Computed values

According to optB86b-vdW, CaRu2GeAs (space group I4mm) has a density of states within about 0.2 eV of the Fermi level of 0.561 states/eV per atom. At the DFT (LDA) level, SnTiTe4 (space group P3m1) (-0.75% biaxial strain in the (0001) plane) shows a density of states within about 0.2 eV of the Fermi level of 0.621 states/eV per atom, an energy relative to the unstrained cell of 0.934 meV/atom and a mean in-plane stress, positive in tension of -0.554 GPa. At the DFT-r2SCAN level, Ni5Ta (space group P-62m) (-4.5% uniaxial strain along [0001]) (remark: doubtful: the average over energy may be far from the value at the Fermi level itself, and can even change the other way) shows a density of states within about 0.2 eV of the Fermi level of 0.723 states/eV per atom. According to DFT-r2SCAN, Zn2Ni6C (space group Fm-3m) has a density of states within about 0.2 eV of the Fermi level of 0.178 states/eV per atom. According to DFT-PBEsol, ZrTa2Mg (space group P4mm) (on the lattice of MgHf2Zr) has a density of states within about 0.2 eV of the Fermi level of 1.328 states/eV per atom, a mean Fermi velocity of 2.124 10⁵ m/s, a Drude plasma energy (mean over directions) of 3.651 eV, a Drude plasma energy (in the basal plane) of 4.125 eV, a Drude plasma energy (along c) of 2.443 eV and a resistivity times mean free path, ρλ (mean over directions) of 12.15 10⁻¹⁶ Ω m². According to SOGGA, Ru2MoNb3 (space group Cmmm) (+1.5% biaxial strain in the (001) plane) has a density of states within about 0.2 eV of the Fermi level of 0.737 states/eV per atom, an energy relative to the unstrained cell of 7.915 meV/atom and a mean in-plane stress, positive in tension of 5.858 GPa. According to DFT-r2SCAN, PtCo (space group P4/nmm) has a density of states within about 0.2 eV of the Fermi level of 0.818 states/eV per atom, a mean Fermi velocity of 4.432 10⁵ m/s, a spin polarisation near the Fermi level of -62.43 %, an elastic constant C11 of 402.6 GPa, an elastic constant C12 of 90.17 GPa and an elastic constant C13 of 251.6 GPa. According to DFT-PBEsol, CuAu5 (space group P-3m1) has a density of states within about 0.2 eV of the Fermi level of 0.291 states/eV per atom, a Drude plasma energy (mean over directions) of 8.528 eV, a Drude plasma energy (in the basal plane) of 8.814 eV, a Drude plasma energy (along c) of 7.924 eV, a resistivity times mean free path, ρλ (mean over directions) of 8.421 10⁻¹⁶ Ω m² and a resistivity times mean free path, ρλ (in the basal plane) of 7.892 10⁻¹⁶ Ω m². According to HISS, Mo4Cr (space group R-3m) has a density of states within about 0.2 eV of the Fermi level of 0.416 states/eV per atom. At the SCAN+rVV10 level, NiGe (space group P4/nmm) (-4.5% biaxial strain in the (110) plane) shows a density of states within about 0.2 eV of the Fermi level of 0.307 states/eV per atom, a mean Fermi velocity of 5.912 10⁵ m/s, an energy relative to the unstrained cell of 74.98 meV/atom and a mean in-plane stress, positive in tension of -23.76 GPa. According to WC, CuZr6P2 (space group P-62m) has a density of states within about 0.2 eV of the Fermi level of 0.970 states/eV per atom. According to r²SCAN+rVV10, VZrS3Se (space group P3m1) has a density of states within about 0.2 eV of the Fermi level of 0.255 states/eV per atom, a spin polarisation near the Fermi level of 85.82 % and a largest spin moment on one atom of 1.310 μB. At the r²SCAN-L level, Al7Cu (space group P4/mmm) (remark: doubtful) shows a density of states within about 0.2 eV of the Fermi level of 0.354 states/eV per atom. At the DFT-HSE06 level, L12 Fe3Ge (-0.8% biaxial strain in the (001) plane) shows a density of states within about 0.2 eV of the Fermi level of 0.325 states/eV per atom, a spin polarisation near the Fermi level of -25.37 %, a largest spin moment on one atom of 3.026 μB, an energy relative to the unstrained cell of -0.260 meV/atom and a mean in-plane stress, positive in tension of -0.279 GPa. In experiments on unstrained Fe3Ge (Pm-3m), the ordered moment is 2.2 μB (for Fe, by magnetisation measurements). According to mBEEF, Ir5Ta (space group Cmmm) (-0.75% biaxial strain in the (001) plane) has a density of states within about 0.2 eV of the Fermi level of 0.556 states/eV per atom, an energy relative to the unstrained cell of 3.521 meV/atom and a mean in-plane stress, positive in tension of -5.268 GPa. At the DFT-HSE06 level, PtLa2Se (space group R-3m) shows a density of states within about 0.2 eV of the Fermi level of 0.467 states/eV per atom, a mean Fermi velocity of 2.793 10⁵ m/s, a shear modulus (Hill average) of 21.31 GPa, a Young's modulus (Hill average) of 57.82 GPa, an elastic constant C11 of 101.2 GPa and an elastic constant C12 of 44.69 GPa.